DFT results

HSE06+D3 predicts that 1T-nickel ditelluride in No. 164 (remark: D3 may have made this false) has a spin moment per Ni atom of 0.59 Bohr magnetons.
r²SCAN+D3 predicts that chalcopyrite AgGaS2 in I-42d has an atomic volume of 21 A^3/atom. Measurements on AgGaS2 (I-42d) find a volume of 21.30 Å³/atom (diffraction).
rev-vdW-DF2 predicts that tetragonal La3Si2 in No. 127 has an atomic volume of 27 A^3/atom.
PET-OMATPES (a learned potential that was trained on r²SCAN), at its own relaxed structure and not DFT's gives CsCl-type ScAl an atomic volume of 19 A^3/atom.
PBE+D3 gives chalcopyrite MgSiP2 in I-42d an atomic volume of 20 A^3/atom. As measured, MgSiP2 (I-42d) has a volume of 20.65 Å³/atom (diffraction).
PET-MAD, harmonic, on a structure that the potential relaxed and DFT didn't predicts that V2AlC MAX phase in P63/mmc (remark: without LO-TO splitting) has a highest phonon wavenumber at q = 0 (without LO–TO splitting) of 698 1/cm.
r²SCAN predicts that c-boron arsenide has an atomic volume of 14 A^3/atom. As measured, it has a volume of 13.63 Å³/atom (diffraction).
r²SCAN+rVV10 gives A15 trichromium silicide a spin moment per Cr atom of 0.86 Bohr magnetons.
HSEsol predicts that hexagonal Ni2P (dinickel phosphide) in No. 189 has an a-axis length of 5.758 angstrom and a unit-cell parameter c of 3.275 angstrom. In the lab, it shows a = 5.864, c = 3.385 Å (hP9).
RPBE predicts that cerussite (PbCO3) in Pnma has an a-axis length of 6.644 angstrom, a b-axis lattice constant of 5.322 angstrom and a unit-cell parameter c of 8.656 angstrom. In experiments on PbCO3 (Pnma), a = 5.19 Å (oP20, on the paper's own axes).
BEEF-vdW predicts that cubic Laves phase ScNi2 has a spin moment per Sc atom of 0.00 Bohr magnetons and a spin moment per Ni atom of 0.00 Bohr magnetons.
vdW-DF3-opt2 predicts that L12 trinickel aluminide has a spin moment per Ni atom of 0.26 Bohr magnetons. Measurements on it find an ordered moment of 0.075 μB (cubic Cu3Au type (L1_2), for Ni, magnetisation).
optB88-vdW predicts that EuTiO3 in Pm-3m has a ΔEf of -3.5 eV atom⁻¹.
optB86b-vdW gives A15 Nb3Pb an a-axis length of 5.335 angstrom. In experiments on it, a = 5.333 Å (diffraction).
AM05 predicts that B2 MgAg in No. 221 has a C33 of 88.1 GPa, a C44 of 55.3 GPa and a C66 of 55.3 GPa. Measurements on it find a C44 of 47.55 GPa (beta', single crystal, 300 K).
r²SCANh gives orthorhombic perovskite samarium scandate (based on the r2SCAN crystal structure) (remark: 4f levels left out) a calculated band-gap energy of 5.9 eV. Experimentally, SmScO3 (Pnma) has a band gap of 5.55 eV (film, ellipsometry).